First-principles data

Q: What does DFT-LDA give for SnCuNi2 (#216)?
A: The electronic density of states near the Fermi level (within about 0.2 eV) is 0.575 states/eV per atom and the Fermi velocity averaged over the Fermi surface is 6.001 10⁵ m/s.

Task: estimate the GGA-PBE result for MoCrNi2 (P4/mmm) (+1.2% biaxial strain in the (001) plane) (remark: doubtful).
Answer: electronic density of states near the Fermi level (within about 0.2 eV) 1.205 states/eV per atom, Fermi velocity averaged over the Fermi surface 2.949 10⁵ m/s, total energy per atom referenced to zero strain 3.552 meV/atom and average in-plane normal stress (+ tensile, − compressive) 3.870 GPa

Q: What does vdW-DF2 give for PbSiCSn (#156)?
A: The electronic density of states near the Fermi level (within about 0.2 eV) is 0.533 states/eV per atom.

Q: What does GGA-PBEsol give for Mg3HgAg2Y3 (#38)?
A: The electronic density of states near the Fermi level (within about 0.2 eV) is 1.014 states/eV per atom.

Task: estimate the r²SCAN result for Hf3ZrTiN5 (Imm2) (+1.5% biaxial strain in the (001) plane).
Answer: electronic density of states near the Fermi level (within about 0.2 eV) 0.338 states/eV per atom, total energy per atom referenced to zero strain 8.248 meV/atom and average in-plane normal stress (+ tensile, − compressive) 7.766 GPa

Q: What does GGA-PBE give for NiFeBP (#6)?
A: The electronic density of states near the Fermi level (within about 0.2 eV) is 0.570 states/eV per atom.

Q: What does TPSS give for TaLaCo2N4 (#119) (under an applied pressure of 6 GPa)?
A: The electronic density of states near the Fermi level (within about 0.2 eV) is 0.615 states/eV per atom, the spin polarization around the Fermi energy is -32.43 % and the largest single-site spin moment (m_max) is 1.802 μB.

Task: estimate the GGA-PBE result for a two-dimensional crystal of ReMo2S5Se (under an in-plane biaxial strain of -0.8%) (remark: doubtful).
Answer: electronic density of states near the Fermi level (within about 0.2 eV) 0.563 states/eV per atom

Q: What does LDA (VWN) give for CdSnS2 (P4mm) (remark: doubtful)?
A: The electronic density of states near the Fermi level (within about 0.2 eV) is 0.155 states/eV per atom.

Task: estimate the revPBE result for NiCoPCl (#156) (remark: doubtful).
Answer: electronic density of states near the Fermi level (within about 0.2 eV) 0.389 states/eV per atom and spin polarization around the Fermi energy -26.79 %

Task: estimate the SCAN result for VTaHfSi6 (#3).
Answer: electronic density of states near the Fermi level (within about 0.2 eV) 0.253 states/eV per atom

Task: estimate the rev-vdW-DF2 result for ScCsBr2Cl (#123).
Answer: electronic density of states near the Fermi level (within about 0.2 eV) 0.577 states/eV per atom

Task: estimate the DFT-LDA result for RuNiSnSi (Pmn21) (+0.8% biaxial strain in the (100) plane).
Answer: electronic density of states near the Fermi level (within about 0.2 eV) 0.454 states/eV per atom

Task: estimate the r²SCAN result for B2 NiGa (Pm-3m).
Answer: electronic density of states near the Fermi level (within about 0.2 eV) 0.406 states/eV per atom and Fermi velocity averaged over the Fermi surface 7.680 10⁵ m/s

Task: estimate the vdW-DF-C09 result for ScInO3 (#160) (remark: doubtful).
Answer: electronic density of states near the Fermi level (within about 0.2 eV) 0.089 states/eV per atom

Task: estimate the rSCAN result for PdPtNi2 (P4mm).
Answer: electronic density of states near the Fermi level (within about 0.2 eV) 0.956 states/eV per atom, Fermi velocity averaged over the Fermi surface 3.493 10⁵ m/s, spin polarization around the Fermi energy -61.29 % and largest single-site spin moment (m_max) 0.865 μB

Task: estimate the DFT-LDA result for Sc3CoC4 (Immm).
Answer: electronic density of states near the Fermi level (within about 0.2 eV) 0.404 states/eV per atom

Task: estimate the LAK result for wolfram (W) (#229).
Answer: electronic density of states near the Fermi level (within about 0.2 eV) 0.348 states/eV per atom and Fermi velocity averaged over the Fermi surface 8.758 10⁵ m/s

Q: What does GGA-PBE give for Sn2Cu3Ni2Co (#6)?
A: The electronic density of states near the Fermi level (within about 0.2 eV) is 0.598 states/eV per atom.

Q: What does TPSS give for BiGaAg3Ni3 (#25)?
A: The electronic density of states near the Fermi level (within about 0.2 eV) is 0.538 states/eV per atom.

In experiments on TiC (Fm-3m), the shear modulus is 187 GPa (single-crystal shear modulus on the glide plane), the Young's modulus is 450 GPa (refractory fibre), the C11 is 500 GPa, the C12 is 113 GPa (NaCl structure) and the C44 is 175 GPa (cubic, single crystal, 298 K).
Task: estimate the GGA-PBE result for rocksalt titanium monocarbide (#225).
Answer: electronic density of states near the Fermi level (within about 0.2 eV) 0.150 states/eV per atom, G_VRH 179.8 GPa, E_Hill 435.1 GPa, elastic stiffness c11 513.0 GPa, elastic stiffness c12 118.5 GPa and elastic stiffness c44 169.0 GPa

Q: What does GGA-PBE give for TiNb2ZrSi4 (#25) (remark: doubtful: the k-mesh, or the interpolation on it, may be too coarse)?
A: The electronic density of states near the Fermi level (within about 0.2 eV) is 0.482 states/eV per atom.

Task: estimate the LDA (VWN) result for HfWSSe3 (#156).
Answer: electronic density of states near the Fermi level (within about 0.2 eV) 0.181 states/eV per atom

Q: What does revPBE give for TiNbGa2 (Pmmm) (-2.25% biaxial strain in the (001) plane)?
A: The electronic density of states near the Fermi level (within about 0.2 eV) is 0.449 states/eV per atom and the Fermi velocity averaged over the Fermi surface is 5.073 10⁵ m/s.